Calculated properties

gallium phosphide
functional: PBEsol
bulk elastic modulus: 85 GPa
observed: bulk modulus 87.5 GPa (zinc blende, single crystal, single-crystal XRD in diamond anvil cell)

In5BN6 (R3)
functional: MACE-MPA-0 (machine-learned potential)
bulk elastic modulus: 120 GPa

Li3Ti2SbO6 (C2/m)
functional: MACE-MPA-0 (machine-learned potential)
remark: doubtful: it relaxed to a cell whose proportions differ from the given one's by over 8%
bulk elastic modulus: 117 GPa

Cu3Sn intermetallic (P63/mmc)
functional: MACE-MPA-0 (machine-learned potential)
bulk elastic modulus: 105 GPa
observed: Cu3Sn (Pmmn): bulk modulus 113.8 GPa (ultrasonic pulse-echo)

ordered In0.25Ga0.5Al0.25Sb (Cm)
functional: PBE
bulk elastic modulus: 43 GPa

PbSi2N4 (I-42d)
functional: PBE
bulk elastic modulus: 169 GPa

AlBAs2 (P-4m2)
functional: PET-OMAD-S (machine-learned potential)
bulk elastic modulus: 91 GPa

VMnZn6 intermetallic (P4/mmm)
functional: MACE-MPA-0 (machine-learned potential)
bulk elastic modulus: 104 GPa